Experiment gives WSCl4 (P-1) a volume of 26.27 Å³/atom (diffraction). r2SCAN+D4 gives WSCl4 (I4) a mean atomic volume of 27.8 Å3/atom.
r2SCAN+rVV10 gives CsBr2Cl (Pmma) a frequency of the highest phonon mode at Γ without the non-analytical term correction (NAC) of 250 cm^-1.